Calculated properties

In experiments on Li2SiO3 (Cmc21), the formation enthalpy is -1653 kJ/mol (orthorhombic). With PET-MAD (a learned potential that was trained on r2SCAN), at its own relaxed structure and not DFT's, we obtain for Li2SiO3 (space group Cmc21) an E<sub>form</sub> of -2.75 eV atom⁻¹. With vdW-DF-cx, we obtain for GdPdBi (space group F-43m) an E<sub>form</sub> of -0.95 eV atom⁻¹. Calculations on orthorhombic RhCeAs (space group Pnma) with r2SCAN+rVV10 yield an E<sub>form</sub> of -1.24 eV atom⁻¹. In experiments on AuCl3 (P21/c), the formation enthalpy is -117.6 kJ/mol, or -0.3047 eV/atom (298.15 K). Calculations on monoclinic AuCl<sub>3</sub> (space group P2<sub>1</sub>/c) with r2SCAN0 yield an E<sub>form</sub> of -0.38 eV atom⁻¹. In the lab, Co2Si (Pnma) shows a formation enthalpy of -27.6 kcal/mol (298 K, listed as formation energy). Calculations on orthorhombic Co<sub>2</sub>Si with DFT (r2SCAN) yield an E<sub>form</sub> of -0.31 eV atom⁻¹. With r2SCAN+rVV10, we obtain for D022 VNi3 (space group I4/mmm) an E<sub>form</sub> of -0.23 eV atom⁻¹. Experimentally, BaY2CuO5 (Pnma) has a formation enthalpy of -2660 kJ/mol (orthorhombic Pnma, 298 K, dissolution calorimetry). Calculations on BaY2CuO5 (space group Pnma) with r2SCAN+rVV10 yield an E<sub>form</sub> of -3.06 eV atom⁻¹. Calculations on triclinic BaPdI<sub>4</sub>O<sub>12</sub> (space group P1) with rVV10 yield an E<sub>form</sub> of -0.82 eV atom⁻¹.